Calculated properties

compound  symmetry  system  theory  result  measured
Li2MgThTe4  No. 10  -  DFT-PBEsol  computed band gap E_g 0.86 eV  -
ordered Ca3Mg0.5Cd1.5Ga  No. 107  -  r²SCAN+D3(BJ)  DOS near E_F (about ±0.4 eV) 0.562 states/eV per atom  -
SrPtCu  No. 187  -  WC  ΔH_f -0.45 eV/atom  -
barium peroxide  No. 71  -  optB88-vdW  volume 19.0 Å3/atom  BaO2 (I4/mmm): volume = 16.52 Å³/atom (diffraction)
HfPd3Zn2  P4/mmm  -  r²SCAN+D3(BJ)  volume 15.3 Å3/atom  -
CoPt2Al4  No. 166  (0001) biaxial strain, ε = +1.2%  PBEsol+DMFT  computed band gap E_g 0.00 eV  -
GaAlPBi  P3m1  on the lattice of GaAlPSb  DFT-PBEsol  DOS near E_F (about ±0.2 eV) 0.164 states/eV per atom; average band velocity magnitude at E_F 3.409 10⁵ m/s  -
copper aluminium diselenide  No. 6  under 0.5 GPa  rVV10  cell length a 3.916 Å; b 3.916 Å; c 5.607 Å; crystallographic density D_x 4.799 g/cm³; mean nearest-neighbor separation 2.498 Å; mean distance d_avg of the 4 nearest atoms from the Se site 2.501 Å  CuAlSe2 (chalcopyrite, I-42d) at ambient pressure: density = 4.69 g/cm³ (298 K)
LaSbO4  C2/c  -  DFT-PBEsol  mean distance d_avg of the 4 nearest atoms from the Sb site 1.905 Å  -
Cs2PbF6  No. 164  under 1.5 GPa  vdW-DF3-opt2  computed smallest valence-to-conduction band gap at the same k-point 3.701 eV  -
Sr2Ga3Ge  No. 25  -  DFT-PBEsol  computed band gap E_g 0.00 eV  -
InGaAl4N3P3  No. 8  -  DFT-PBEsol  ΔH_f -0.60 eV/atom  -